crystal	space group	theory	remark	result	measured
Ag2WO4 (silver tungstate)	#34	PET-OMATPES (a learned potential that was trained on r²SCAN), at its own relaxed structure and not DFT's	in space group Pnnm	atomic volume 13.5 Å3/atom	-
BaNiF4	Cmc21	PBE	-	length of lattice vector a 4.194 Å; b-axis length 14.801 Å; length of lattice vector c 5.867 Å	a = 4.159, b = 14.492, c = 5.808 Å (296 K, diffraction, on the paper's own axes)
scheelite strontium tungstate	#88	r²SCAN0	-	electronic dielectric constant 3.14	-
UB4 (uranium tetraboride)	#127	vdW-DF3-opt2	-	length of lattice vector a 7.003 Å; length of lattice vector c 3.936 Å	a = 7.077, c = 3.983 Å (D1_e (ThB4 type))
orthorhombic LaFeO3	Pnma	PBEsol	-	magnetic moment 0.58 μB/atom	saturation moment per atom 0.0088 μB (orthorhombic perovskite, single crystal, in a saturating field, weak ferromagnetic moment of canted antiferromagnet)
scheelite-type calcium molybdate	-	optB86b-vdW	-	length of lattice vector a 5.225 Å; length of lattice vector c 11.381 Å	a = 5.226, c = 11.43 Å (scheelite, 298 K, X-ray diffraction)
modified-fluorite ruthenium dioxide	-	r²SCAN	-	second-order elastic constant C33 451 GPa; second-order elastic constant C44 175 GPa; second-order elastic constant C66 175 GPa	C44 144 GPa (Brillouin scattering)
rock-salt europium monoxide	-	HSEsol	-	local spin moment on Eu 6.75 μB	ordered moment 6.9 μB (rock salt, for Eu)
CaC2-type strontium carbide	-	r²SCAN	-	formation energy from the elements -0.13 eV atom⁻¹	formation enthalpy -18 kcal/mol (298 K)
nantokite (copper(I) chloride)	-	r²SCAN-L	-	νTO(Γ) 145 1/cm	zone-centre TO phonon 156 cm⁻¹
zircon-type ZrSiO4	-	optB86b-vdW	-	shear modulus (isotropic average) 101 GPa; effective isotropic Young modulus Y 263 GPa; effective isotropic Poisson ratio 0.298; second-order elastic constant C11 402 GPa; second-order elastic constant C12 65.5 GPa; second-order elastic constant C13 147 GPa	shear modulus 109 GPa (zircon, single crystal, 298 K, isotropic average, nonmetamict), Young's modulus 226 GPa (zircon, ceramic, sintered product), Poisson's ratio 0.25 (zircon, 298 K), C11 424.3 GPa (zircon, single crystal, 298 K, nonmetamict), C12 70.3 GPa (zircon, single crystal, set iii of three), C13 154.2 GPa (zircon, single crystal, 298 K)
Yb2Ti2O7	Fd-3m	BLYP	-	formation energy from the elements -3.16 eV atom⁻¹	-